With PET-OMat-S (machine-learned potential), we obtain for V$_{4}$N (Cmmm, No. 65) a shear modulus (Hill average) of 86.00 GPa, a Young's modulus (Hill average) of 226.7 GPa, a Poisson's ratio (Hill average) of 0.318, a longitudinal speed of sound in a polycrystal of 7.286 km/s, a transverse speed of sound in a polycrystal of 3.766 km/s and an elastic Debye temperature of 549.4 K. With BLYP, we obtain for La$_{2}$CuSi (Fm$\bar{3}$m, No. 225) a lowest optical phonon at the zone centre (negative if imaginary) of 64.07 cm⁻¹. With r²SCAN+D3(BJ), we obtain for Hg$_{3}$Ga$_{3}$S$_{3}$Te$_{2}$Se (P31m, No. 157) a density of states within about 0.4 eV of the Fermi level of 0.210 states/eV per atom. Calculations on CdSnN$_{2}$ (I$\bar{4}$2d, No. 122) with r2SCAN meta-GGA (remark: without LO-TO splitting) yield a top optical phonon of 673 cm-1. Calculations on LaBiScAlO6 (R3) with DFT (PBEsol) yield a bulk modulus of 158 GPa. With DFT (PBEsol), we obtain for ZrTiP₂O (C2/m) a volume of 16.6 Å³/atom. With SevenNet-0 (machine-learned potential), we obtain for RbAlS$_{2}$ (Ama2, No. 40) a bulk modulus of 15 GPa. With HSE06 hybrid DFT, we obtain for Mg$_{4}$ZnSe$_{5}$ (R3m, No. 160) (-1.5% [1$\bar{1}$00] uniaxial strain) a theoretical smallest direct gap of 2.944 eV, an energy relative to the unstrained cell of 0.962 meV/atom and a uniaxial stress, positive in tension of -0.787 GPa. Calculations on Al$_{2}$Si$_{2}$O$_{7}$ (C2/m, No. 12) with DD-r²SCANH yield a theoretical smallest direct gap of 9.483 eV. When unstrained LaInO3 (Pnma) is measured, the volume is 13.97 Å³/atom (295 K, diffraction). With DFT (PBEsol), we obtain for LaInO$_{3}$ (P6$_{3}$/mmc, No. 194) ((0001) plane strained biaxially by -1.2%) a volume of 15.3 Å³/atom. Calculations on HfZr3Ni2 (P4mm) with r²SCAN+rVV10 yield an energy of formation of -0.25 eV/atom. With HSE06 hybrid DFT, we obtain for In$_{3}$O$_{2}$ (R$\bar{3}$m, No. 166) a volume of 19.0 Å³/atom. Calculations on Ge$_{3}$Si$_{6}$C (R3m, No. 160) with DFT (PBEsol) (remark: without LO-TO splitting) yield a top optical phonon of 718 cm-1. Calculations on Ni$_{3}$PdZn$_{8}$ (Pm$\bar{3}$m, No. 221) with MACE-MPA-0 (machine-learned potential) yield a bulk modulus of 83 GPa. With DFT-LDA, we obtain for MgCuZnCdSe$_{4}$ (I$\bar{4}$, No. 82) (at p = 2 GPa) a density of states within about 0.2 eV of the Fermi level of 0.555 states/eV per atom. With DFT (PBEsol), we obtain for TaTiSb (P4/nmm, No. 129) an energy of formation of -0.12 eV/atom. With OFR2, we obtain for Ti$_{2}$Mo$_{2}$GeSi (P4mm, No. 99) a density of states within about 0.2 eV of the Fermi level of 0.656 states/eV per atom. With MEAM (force field), we obtain for B19 TiPt (Pmma, No. 51) (ε = +4.5% along [001], all other strain components zero) a lowest optical phonon at the zone centre (negative if imaginary) of 95.17 cm⁻¹. With r2SCAN meta-GGA, we obtain for Zn$_{7}$Rh$_{2}$ (P$\bar{3}$1m, No. 162) a resistivity from phonons at 300 K (in the basal plane) of 25.78 μΩ cm, a resistivity from phonons at 300 K (along c) of 22.16 μΩ cm, an electron-phonon coupling constant λ of 0.715 and an electrons' mean free path at 300 K of 4.907 nm. Calculations on In6N3PAs2 (P31m) with DFT (PBEsol) yield an energy of formation of 0.12 eV/atom. With HSE06 hybrid DFT, we obtain for ZnBiS$_{2}$I (C2/m, No. 12) a theoretical band gap of 2.56 eV. Calculations on BaGeTeO$_{6}$ (P$\bar{6}$c2, No. 188) with r²SCAN+D3(BJ)-ATM yield a lowest optical phonon at the zone centre (negative if imaginary) of 56.58 cm⁻¹, a mean electronic relative permittivity of 3.259, a long-wavelength refractive index (mean over directions) of 1.805 and a birefringence (extraordinary less ordinary index) of -0.107. Calculations on VPdSi (P63/mmc) with LDA+SOC yield a density of states within about 0.2 eV of the Fermi level of 1.074 states/eV per atom, a largest spin moment on one atom of 0.128 μB and a largest orbital moment on one atom, in size of 0.004 μB. With HSE06 hybrid DFT, we obtain for MgCd3SSe3 (R3m) a volume of 27.4 Å³/atom.